Calculations on the (100) surface of NaNiO2 [Pmmn] (7.0 Å film) with r²SCAN+rVV10 yield a density of states within about 0.2 eV of the Fermi level of 0.302 states/eV per atom, a spin polarisation near the Fermi level of -62.26 % and a largest spin moment on one atom of 1.516 μB. Calculations on a neutral Zn vacancy (V_Zn) (site 2 of 3) in MgZn6O7 [#44] (28-atom supercell) with optB88-vdW yield a net spin moment of the cell of 1.903 μB and a largest spin moment on one atom of 0.361 μB. Calculations on a (10-10) slab of LiSnS2 [#166] (4.3 Å thick film) with PBEsol (remark: doubtful: a label or description may not fit the structure that was computed) yield an electron affinity of 4.75 eV. With TM, we obtain for the (110) surface of FeSi2 [Fm-3m] (9.4 Å film) a work function of 4.80 eV. Experimentally, FeSi2 (Cmce) has a work function of 4.7 eV (film, ultraviolet photoelectron spectroscopy). Calculations on a (110) slab of magnesium acetylide [#136] (8.3 Å thick film) with HSE06 yield a computed band gap of 3.99 eV. With r2SCAN, we obtain for a neutral Sn vacancy (V_Sn) (next to 6 S) in a sheet of TaSn3S6Se2 (36-atom supercell) a height between the outermost atoms of 3.117 Å, a mean outward shift of the defect site's first shell of neighbours of 0.086 Å and a largest shift of a host atom of 0.275 Å. With r²SCAN+SOC, we obtain for Cd substituting for Cu in Ag7Cu2 [R-3] (1 in 8) (remark: doubtful) a density of states within about 0.4 eV of the Fermi level of 0.235 states/eV per atom. Calculations on Fe substituting for Ni (next to 4 Mn and 8 Ni) in MnNi6Ga [P4/mmm] (1 in 24) with r2SCAN yield a substitution energy of 0.37 eV.